Compound, Space group, Case, experimental value, Functional, Remark, Result
Ni2Pt2GeSi3, "Pm, no. 6", uniaxially strained by -0.8% along [010], -, GGA-PBE, -, volume 14.3 Å³ per atom
InGa3N3Sb, "Pmm2, no. 25", uniaxially strained by +0.8% along [100], -, GGA-PBE, -, longest center-to-vertex distance in the Sb coordination polyhedron 3.289 Å; mean transverse strain ε_trans -0.315 %
TiSiO4, C2, +1.5% uniaxial strain along [001], -, revPBE, -, volume 18.4 Å³ per atom
Fe3N, "P6_322, no. 182", "(11-20) biaxial strain, ε_∥ = +2%, ε_⊥ = 0", "unstrained Fe3N (P6322): ordered moment = 2.2 μB (powder, for Fe, 4.2 K, time-of-flight neutron diffraction)", GGA-PBEsol, -, average DOS within approximately ±0.2 eV of the Fermi level 0.836 states/eV per atom; spin polarization near the Fermi level -42.39 %; max. atomic spin moment m_s 2.067 μ_B; average in-plane stress (σ_xx + σ_yy)/2 (tensile > 0) 9.435 GPa
NiBNP, "P-6m2, no. 187", -, -, GGA-PBE, -, average DOS within approximately ±0.2 eV of the Fermi level 0.528 states/eV per atom
Cd4S2TeSe, P1, -, -, PBE0@PBE, -, calculated bandgap 2.00 eV
GeSb2Se4, -, two-dimensional crystal, -, revTPSS, doubtful, ionization energy 5.49 eV
beta-tridymite SiO2, -, uniaxially strained by -1.2% along [11-20], -, GGA-PBEsol, -, strain energy per atom 1.183 meV atom⁻¹; uniaxial stress (tension positive) -1.734 GPa
MnSb, P63/mmc, at 7.5 GPa, "MnSb (NiAs type, P63/mmc) at ambient pressure: ordered moment = 3.3 μB (powder, for Mn, 293 K, magnetic form factor extrapolated to zero scattering vector, neutron diffraction)", GGA-PBEsol, -, average DOS within approximately ±0.2 eV of the Fermi level 1.067 states/eV per atom; mean Fermi velocity ⟨v_F⟩ 2.600 10⁵ m/s; spin polarization near the Fermi level -54.85 %; max. atomic spin moment m_s 2.409 μ_B
AlGaN2, "P3m1, no. 156", -, -, GGA-PBEsol, without LO-TO splitting, highest optical phonon frequency at Γ 700 1/cm
AlSe, -, "two-dimensional crystal, ε = +1.5% along the shortest lattice translation, zero transverse strain", -, r²SCAN, -, hole effective mass (harmonic mean over directions) 0.729 m₀; strain energy per atom 1.469 meV atom⁻¹; uniaxial stress as force per unit width (positive for tension) 0.675 N/m
W4Hf3Si5, "Cm, no. 8", -, -, GGA-PBE, -, average DOS within approximately ±0.4 eV of the Fermi level 0.503 states/eV per atom
ZrTiSiGe, "Pmm2, no. 25", uniaxially strained by +3% along [100], -, GGA-PBE, -, average DOS within approximately ±0.2 eV of the Fermi level 0.543 states/eV per atom; mean Fermi velocity ⟨v_F⟩ 3.681 10⁵ m/s
GeSi3C4, "Cm, no. 8", +2% equibiaxial strain in (001), -, GGA-PBE, -, average DOS within approximately ±0.2 eV of the Fermi level 0.155 states/eV per atom; strain energy per atom 9.027 meV atom⁻¹; average in-plane stress (σ_xx + σ_yy)/2 (tensile > 0) 6.193 GPa
Ag5PS4Cl2, Amm2, -1.6% biaxial strain in the (010) plane, -, GGA-PBE, doubtful, hole effective mass (harmonic mean over directions) 1.453 m₀
GeNi2O4, "I-42m, no. 121", constrained to the GeCu2O4 lattice, -, GGA-PBE, doubtful, average DOS within approximately ±0.2 eV of the Fermi level 0.567 states/eV per atom; spin polarization near the Fermi level -9.89 %
HfZr3S8, "P1, no. 1", uniaxially strained by -0.8% along [100], -, GGA-PBE, -, hole effective mass (harmonic mean over directions) 0.454 m₀; strain energy per atom 0.371 meV atom⁻¹; uniaxial stress (tension positive) -0.610 GPa
Mn4IrSi7, "I-4m2, no. 119", -, -, GGA-PBE, -, volume 12.5 Å³ per atom
CoSe, "P6_3/mmc, no. 194", uniaxially strained by +1% along [0001], -, GGA-PBEsol, doubtful, mean Fermi velocity ⟨v_F⟩ 3.161 10⁵ m/s
W2GeSi3, "C2/m, no. 12", "uniaxially strained by +1.5% along [100], zero transverse strain", -, GGA-PBE, -, average DOS within approximately ±0.4 eV of the Fermi level 0.171 states/eV per atom
alpha-Si3N4, "P31c, no. 159", uniaxially strained by -2.4% along [11-20], unstrained Si3N4 (P31c): volume = 10.49 Å³/atom (diffraction), GFN1-xTB (tight binding), -, volume 11.3 Å³ per atom
SnGe3O8, C2/m, -1% uniaxial strain along [001], -, RPBE, -, calculated minimum direct band gap 1.520 eV
CuAu-ordered Ga2AsSb, "P-4m2, no. 115", uniaxially strained by +1% along [001], -, PW91, -, volume 27.4 Å³ per atom
rocksalt SnSe, -, -, "a = 6.02 Å (halite, 298 K); SnSe (orthorhombic, Pnma): density = 6.18 g/cm³", GGA-PBEsol, -, cell length a 5.947 Å; volumetric mass density 6.242 g/cm³; average nearest-neighbor distance ⟨d_NN⟩ 2.974 Å; min. NN distance for Sn 2.974 Å